{"compound": "beta-K2SO4", "method": "revPBE+D3", "bulk modulus [GPa]": 30}
{"compound": "TiOCl", "space_group": "#59", "method": "DFT (PBE)", "formation energy [eV per atom]": -2.3, "measured": "formation enthalpy -761.5 kJ/mol (FeOCl type, 298 K)"}
{"compound": "perovskite NdScO3", "method": "DFT (PBE)", "bulk modulus [GPa]": 158}
{"compound": "PrRu4P12", "space_group": "#204", "method": "optB88-vdW", "isotropic shear modulus [GPa]": 99.6, "isotropic Young's modulus [GPa]": 247, "isotropic Poisson's ratio": 0.239, "elastic constant C11 [GPa]": 289, "elastic constant C12 [GPa]": 91.6, "elastic constant C13 [GPa]": 91.6}
{"compound": "α-CuInSe2", "method": "r2SCAN+D3", "calculated band gap [eV]": 0.1, "measured": "band gap 0.98 eV (chalcopyrite)"}
{"compound": "Ti2AlN MAX phase", "method": "vdW-DF-cx", "formation energy [eV per atom]": -1.3}
{"compound": "RbBa2P5O15", "space_group": "#7", "method": "LAK", "formation energy [eV per atom]": -2.7}
{"compound": "monticellite (CaMgSiO4)", "space_group": "#62", "method": "revPBE", "volume [Å³ per atom]": 13, "measured": "volume 12.24 Å³/atom (diffraction)"}